Calculations on ordered Sr0.5Ca0.5NbO3 (P4/mmm) with revPBE (remark: doubtful: it includes the strain energy of another functional's geometry) yield a heat of formation of -2.83 eV per atom.

Calculations on AuLiTe4 (P2/c) (keeping the AuAgTe4 lattice) with DFT (PBE) (remark: doubtful: the gap is so narrow that the bands may be crossed or inverted) yield a theoretical direct band gap of 0.582 eV.

With DFT (PBEsol), we obtain for a sheet of Al6Te3SeS2 (remark: doubtful) an electron affinity of 3.87 eV.

With DFT-LDA, we obtain for orthorhombic SSn (Pnma) (+1.2% equibiaxial strain in (100)) (remark: without LO-TO splitting) an ω_max(Γ) of 280 cm-1.

With DFT (PBEsol), we obtain for ordered Ba0.5Ca0.5CuSe2 (P4/mmm) a theoretical energy band gap of 0.00 eV.

With rSCAN, we obtain for ordered Sc0.5Al0.5N (R-3m) (uniaxially strained by +1% along [11-20]) a mean atomic volume of 9.9 A^3/atom.

Calculations on Ag2CO3 (C2/m) (keeping the Na2CO3 lattice) with HSE06@PBE yield a theoretical direct band gap of 2.361 eV.

With DFT-LDA, we obtain for Ag2Cu3PdSn2 (Pm) (uniaxially strained by -1.6% along [100]) a DOS near EF (about ±0.2 eV) of 0.300 states/eV per atom and a uniaxial stress (+ tensile, − compressive) of -1.544 GPa.

With PET-OMAD-S (machine-learned potential), we obtain for ordered BaZr0.5Ti0.5O3 (P4/mmm) (uniaxially strained by +1% along [001]) a mean atomic volume of 13.6 A^3/atom.

With DFT-LDA, we obtain for CdS3Zn2 (P3m1) (uniaxially strained by +3% along [11-20]) a theoretical direct band gap of 1.214 eV.

With DFT (r2SCAN), we obtain for In2N8Sc5Y (R3m) (under uniaxial strain of +4.5% in the [11-20] direction, other dimensions fixed) (remark: doubtful) a strain energy per atom of 27.57 meV per atom.

Calculations on anticotunnite Cs2Se (initial symmetry P21/c) with SevenNet-0 (machine-learned potential) yield a ΔE (vs. Fdd2 phase) of -61.58 meV per atom.

Calculations on trigonal Te (P3121) (-1.5% uniaxial strain along [11-20]) with MACE-MPA-0+D3(BJ) (machine-learned potential) (remark: doubtful: it relaxed to a cell whose proportions differ from the given one's by over 8%; without LO-TO splitting) yield an ω_max(Γ) of 97 cm-1. In the lab, unstrained Te (P3221) shows a highest zone-centre phonon of 141 cm⁻¹ (Raman at room temperature).

With DFT (PBEsol), we obtain for Ti2SiGe (C2/m) (-3.6% biaxial strain in the (010) plane) a longest Ge–neighbour distance in the first coordination sphere of 2.952 Å and an εzz (z normal to the (010) plane) of 3.857 %.

With DFT (r2SCAN), we obtain for IrNiSi (F-43m) (keeping the CoNiSi lattice) a DOS near EF (about ±0.2 eV) of 0.649 states/eV per atom, an average vF of 4.245 10⁵ m/s, a c11 of 351.0 GPa, a c12 of 319.4 GPa, a c44 of -33.24 GPa and a largest on-site spin moment of 0.000 μ_B.

Calculations on an atomically thin sheet of CdSe2Sn (uniaxially strained by +1.5% along a shortest lattice vector) with DFT (r2SCAN) yield an effective mass of electrons of 0.33 m_0.

Calculations on an atomically thin sheet of BiSb3Se6 (+2.25% in-plane biaxial strain) with revPBE yield a valence band maximum below the vacuum level of 5.47 eV.

Calculations on MnPt (P4/mmm) with DFT-LDA (remark: doubtful: the run may have ended in a false, metastable or unconverged electronic or spin state) yield a mean atomic volume of 13.3 A^3/atom. In the lab, it shows a volume of 13.79 Å³/atom (diffraction).

With DFT (PBEsol), we obtain for YAlO3 (R-3c) a ΔE (vs. I4/mcm phase) of -19.19 meV per atom.

With DFT (PBE), we obtain for ordered Sc1.5Al1.5YN4 (Cm) (keeping the Sc3In2Al3N8 lattice) a direction-averaged hole mass mh (harmonic mean) of 0.468 m_0.

With DFT (PBEsol), we obtain for ordered In0.5GaAl0.5O3 (Cm) (+0.8% equibiaxial strain in (001)) an effective mass of electrons of 0.25 m_0.

With DFT (PBEsol), we obtain for Ag2Cl3K (Immm) an effective mass of electrons of 0.32 m_0.

With GW (G₀W₀@PBE), we obtain for ordered Hg0.5Zn0.5S (P3m1) a theoretical direct band gap of 0.897 eV.

With DFT (PBEsol), we obtain for CaCr4S8 (R-3m) (FM ordering) a cell length a of 6.748 Å, a c lattice constant of 19.55 Å, a ρ of 3.260 g/cm3 and an average nearest-neighbor distance ⟨dNN⟩ of 2.371 Å.

Calculations on GePbSiSn (Pmm2) (+1.5% equibiaxial strain in (001)) with DFT (PBEsol) yield a mean atomic volume of 29.5 A^3/atom.

Calculations on CoHfNiSi2 (I-4m2) with DFT (r2SCAN) yield a net magnetization of 0.22 μ_B/atom.

Calculations on a sheet of GeSb2Te4 with r²SCAN+rVV10 (remark: doubtful: it includes the strain energy of another functional's geometry) yield a heat of formation of -0.05 eV per atom.

With DFT (PBEsol), we obtain for CdPtSeTe (P4/mmm) (keeping the PtGeSeTe lattice) a DOS near EF (about ±0.2 eV) of 0.373 states/eV per atom.

With DFT (PBE), we obtain for L12 MnNi3 (Pm-3m) (-2.25% biaxial strain in the (001) plane) a net magnetization of 1.22 μ_B/atom. In experiments on unstrained MnNi3 (Cu3Au type, Pm-3m), the saturation moment per atom is 1.1 μB (0 K, ordered state).

Calculations on BaLaLi10 (Pmmm) with PET-MAD-S 1.6 (machine-learned potential) (remark: doubtful: it relaxed to a cell whose proportions differ from the given one's by over 8%; without LO-TO splitting) yield an ω_max(Γ) of 326 cm-1.

Calculations on L12 AgCu3 (+1% equibiaxial strain in (001)) with PET-OMat-S (machine-learned potential) yield a mean atomic volume of 13.4 A^3/atom.

Calculations on InSbPAs (Pmm2) (+1.5% biaxial strain in the (010) plane) with revTPSS yield a DOS near EF (about ±0.2 eV) of 0.251 states/eV per atom.